First-principles data

derived from a Pourbaix diagram (r2SCAN, with tabulated energies of ions and oxides) run on NaMo3Se3 [P63/m] finished: maximum Pourbaix decomposition energy per Mo atom at pH 0 from −0.2 to 0.2 V = 1.19 eV
r2SCAN run on Ba3Zr2TeO9 [P-3m1] finished: magnetic moment = 0.00 μB per atom